formula	space group	method	bulk modulus [GPa]	measured
Ca5La3S8	R-3m	DFT-r2SCAN	68	-
tetragonal spinel Mn3O4	-	DFT-r2SCAN	143	bulk modulus = 134 GPa (tetragonal spinel, powder, high-pressure XRD)
AgCdAlTe3	Cc	r2SCAN+rVV10	46	-
Mg2(BO3)F	Pnma	r2SCAN+rVV10	135	-
Ti3Tc2Al	Fd-3m	DFT-r2SCAN	160	-
AgAl3As2Se2	P-4m2	DFT-r2SCAN	66	-
Zn5TeS4	I-4m2	DFT-r2SCAN	71	-
BaZn(CO3)F2	P6_3/m	DFT-r2SCAN	70	-
natisite-type Li2VSiO5	-	r2SCAN+U	114	bulk modulus = 99 GPa (single crystal, 295 K, high-pressure single-crystal XRD to 8.5 GPa)
alpha-Fe2O3	R-3c	DFT-r2SCAN	211	bulk modulus = 206.6 GPa (hematite, 298 K, adiabatic)
K2MoF5	C2/c	r2SCAN+U	34	-
Mn2ZnN	Cmcm	DFT-r2SCAN	105	-
Ti2MoCu	P4/mmm	DFT-r2SCAN	152	-
MgBeSi2P4	I-4	DFT-r2SCAN	88	-
Hf3Ni4As4	Immm	DFT-r2SCAN	164	-
KLaCu2As2	P-3m1	DFT-r2SCAN	51	-
TaMoO5	C2/c	r2SCAN+U	206	-
Ti3AlN	Pm-3m	DFT-r2SCAN	174	-
Ti2MoTl	P4/mmm	DFT-r2SCAN	136	-
double perovskite Ba2LuNbO6	-	DFT-r2SCAN	154	-
L21 ScPd2In	-	r2SCAN+rVV10	138	-
Cr3Si	Pm-3n	DFT-PBEsol	267	-
AlSi6As	R3m	r2SCAN+rVV10	88	-
ordered MgTe0.75Se0.25	Pmn2_1	DFT-r2SCAN	40	-
Eu3HgO	Pm-3m	DFT-r2SCAN	51	-
Fe2Pt	I4/mmm	DFT-r2SCAN	195	-
Ni5CoS8	F-43m	DFT-r2SCAN	93	-
MnPt5	Cmmm	DFT-r2SCAN	239	-
ZrS2Br2	C2/m	r2SCAN+rVV10	22	-
CuAlTeS	I212121	DFT-r2SCAN	67	-
Ti2CuIn	I4/mmm	DFT-r2SCAN	117	-
Ti3Zn3C	Fd-3m	DFT-r2SCAN	140	-